Benchmark for C10H8N4O2 (P21/c)

### Volume
| source | value | notes |
|---|---|---|
| r2SCAN+rVV10 | 9.89 Å³/atom | calculated |
| lab | 10.57 Å³/atom | 224 K, diffraction |